| Compound | Space group | Case | Method | Remark | Enthalpy of formation [eV/atom] | lab value |
|---|---|---|---|---|---|---|
| SnSi7 | P-43m | - | PET-OMAD-S (machine-learned potential) | - | 0.07 | - |
| SrCaFe4O8 | Imm2 | - | PBE+U | - | -2.16 | - |
| Zr2SSe3 | P3m1 | - | PBE+D3(BJ) | - | -1.43 | - |
| CsRbLu₂Se₄ | P1̄ | P1̄-ordered | DFT (PBE) | - | -1.69 | - |
| AgCaLaTeO₆ | F4̄3m | - | DFT (PBEsol) | - | -1.80 | - |
| SmAsO4 | I41/a | - | MACE-MPA-0 (machine-learned potential) | - | -2.51 | - |
| BiSbS₂I₂ | Pmn2₁ | - | SevenNet-0+D3(BJ) (machine-learned potential) | - | -0.61 | - |
| WMo₃S₈ | Pmm2 | - | DFT-LDA | doubtful: it includes the strain energy of another functional's geometry | -1.14 | - |
| Mn₃Pd₄NiGe₂ | R3̄m | - | DFT (PBE) | - | -0.23 | - |
| ZrHfCl₆ | P3̄1m | - | DFT-LDA | doubtful: it includes the strain energy of another functional's geometry | -1.95 | - |
| ScPb2TaO6 | Amm2 | - | vdW-DF | - | -2.57 | - |
| PbSb₄Te₇ | P3̄m1 | - | PBE+D3(BJ) | - | -0.16 | - |
| HfPtS₂Se₂ | P2/m | - | MACE-MPA-0+D3(BJ) (machine-learned potential) | - | -0.85 | - |
| TiCo2Al | P4/mmm | - | DFT (PBEsol) | - | -0.57 | TiCo2Al (Fm-3m): formation enthalpy = -220 kJ/mol (powder, 298 K, high-temperature direct synthesis calorimetry) |
| MgZnSiO₄ | Imma | - | MACE-MPA-0 (machine-learned potential) | - | -2.48 | - |
| Ca₂HfZrO₆ | Fm3̄m | - | DFT (PBEsol) | - | -3.22 | - |
| Ag3Bi2SbS6 | P-3m1 | - | DFT (PBE) | - | -0.20 | - |
| MoNbCN | Pmm2 | - | DFT (PBEsol) | - | -0.73 | - |
| Ba₃CaAs₂O | P4/mmm | - | DFT (PBE) | - | -1.29 | - |
| In₃AlGa₂P₆ | P31m | - | vdW-DF-cx | doubtful: it includes the strain energy of another functional's geometry | -0.27 | - |
| Eu₄Ta₂O₉ | P3̄m1 | - | PBE+U | - | -3.33 | - |
| cubic SrHfO₃ | Pm3̄m | - | r2SCAN+rVV10 | doubtful: it includes the strain energy of another functional's geometry | -3.78 | SrHfO3 (Pnma): formation enthalpy = -1784 kJ/mol (298 K, Kubaschewski's thermochemical tables) |
| PdAu₅Sn₂ | Pmm2 | - | RPBE | doubtful: it includes the strain energy of another functional's geometry | -0.12 | - |
| MgSnGe₂Sb₄ | Cm | - | PET-MAD-S 1.6 (machine-learned potential) | - | 0.13 | - |